- tetragonal NaCu2VS4 [P-42m], ε_[110] = +1.2%, uniaxial: TM (remark: doubtful) direction-averaged hole mass mh (harmonic mean) 0.847 m₀
- tetragonal Al4SnSb2Se [I-42m]: SCAN+rVV10 direction-averaged hole mass mh (harmonic mean) 0.268 m₀
- monoclinic CsRbAg6Te4 [C2/m], ε_[001] = +1.6%, uniaxial: r²SCAN (remark: doubtful: the result may have an error that comes from the set-up or the analysis) direction-averaged hole mass mh (harmonic mean) 0.552 m₀
- cubic CdTe: LDA direction-averaged hole mass mh (harmonic mean) 0.123 m₀, Hill shear modulus 15.09 GPa, E_VRH 40.96 GPa, C11 59.93 GPa, C12 41.82 GPa [measured: hole mass 0.72 mₑ (of the heavy hole), shear modulus 14.2 GPa, Young's modulus 37.3 GPa, C11 53.51 GPa (zincblende, 298 K), C12 36.5 GPa (cubic, single crystal, 300 K, ultrasonic or resonance frequency)]
- trigonal B6NP4As [P3m1], at a pressure of 5 GPa: GGA-PBEsol (remark: doubtful: the gap is so narrow that the bands may be inverted) direction-averaged hole mass mh (harmonic mean) 0.343 m₀
- monoclinic ZrTi3Pd4In2Sb2 [C2]: GGA-PBEsol direction-averaged hole mass mh (harmonic mean) 0.909 m₀
- tetragonal CClAs [I4mm], at a pressure of 1.5 GPa: PBEsol+D3(BJ) direction-averaged hole mass mh (harmonic mean) 0.854 m₀, C11 13.30 GPa, C12 20.02 GPa, C13 6.68 GPa, C33 46.68 GPa
- BiInS3 [R3m]: SCAN+rVV10 direction-averaged hole mass mh (harmonic mean) 0.724 m₀